Calculated properties

CaAuP (No. 194)
functional: r2SCAN
unit cell dimension a: 4.263 Å
lattice parameter c: 7.949 Å
density ρ: 7.116 g/cm3
average nearest-neighbor distance ⟨dNN⟩: 2.695 Å
minimum atomic pair distance r_min: 2.461 Å
lab value: a = 4.245, c = 7.87 Å (diffraction)

α-Sn (Fd-3m), Ru substituting for Sn, 1 in 32
functional: r2SCAN
unit cell dimension a: 6.523 Å
average distance from the dopant site to its 4 nearest neighbors: 2.576 Å
ΔV_atom/V_atom: -1.982 %

fergusonite LaNbO4 (C2/c)
functional: PBEsol
remark: doubtful: this method may have relaxed the cell to another structure than the given one
unit cell dimension a: 7.549 Å
b-axis lattice constant: 11.49 Å
lattice parameter c: 5.344 Å
lab value: a = 7.358, b = 11.538, c = 5.213 Å (single crystal, single-crystal X-ray diffraction, on the paper's own axes)

Sr₃Ag₁₁ (No. 12)
functional: PBEsol
unit cell dimension a: 14.40 Å
b-axis lattice constant: 9.768 Å
lattice parameter c: 4.595 Å